Computed values

[r2SCAN meta-GGA] RuCo3Si8 (space group R-3m), P = 2 GPa: volume = 13 Å³/atom
[SevenNet-l3i5 (machine-learned potential)] Hf3Zr3Ti2O16 (space group C2) (remark: without LO-TO splitting): highest zone-center phonon frequency = 756 cm-1
[rSCAN] Sn2S3Se, free-standing 2D crystal, biaxial strain ε∥ = +1%: calculated smallest direct gap = 1.531 eV
[HSE06 hybrid DFT] Sb2Te3, sheet: calculated smallest direct gap = 1.244 eV
[rev-vdW-DF2] SnGeO4 (space group Cmmm), +1.6% uniaxial strain along [100]: volume = 11 Å³/atom
[HSE06 hybrid DFT] BiSb3Te6, free-standing 2D crystal: ionization energy = 5.4 eV
[PET-MAD-S 1.6 (machine-learned potential)] Li2Co3TaO8 (space group R-3m), [0001] axis strained uniaxially by +2%: energy relative to the unstrained cell = 2.748 meV/atom, uniaxial stress, positive in tension = 4.535 GPa
[DFT-LDA] TiW2NbSi4 (space group Pmm2): formation energy = -0.3 eV/atom
[DFT (PBEsol)] BaTaTe3 (space group P63/mmc), at 1.5 GPa: lattice constant a = 7.566 Å, lattice constant c = 6.033 Å, density = 7.784 g/cm³, mean distance to the nearest neighbour = 2.957 Å, shortest distance from Ba to its first shell of neighbours = 3.633 Å, longest distance from Ba to its first shell of neighbours = 3.787 Å
[DFT (PBE)] zinc-blende AlAs, ε_biax = +1.5% in the (001) plane, all other strains zero (remark: without LO-TO splitting): highest zone-center phonon frequency = 334 cm-1; vs observed: unstrained AlAs (zinc blende, F-43m): highest zone-centre phonon 363 cm⁻¹ (Raman)
[DFT (PBEsol)] TiTaRu2 (space group P4/mmm), ε_biax = +2% in the (110) plane, all other strains zero: calculated band gap = 0.0 eV
[PET-MAD-S 1.6 (machine-learned potential)] Sn2Mo2N5F5 (space group Pm) (remark: without LO-TO splitting): highest zone-center phonon frequency = 1084 cm-1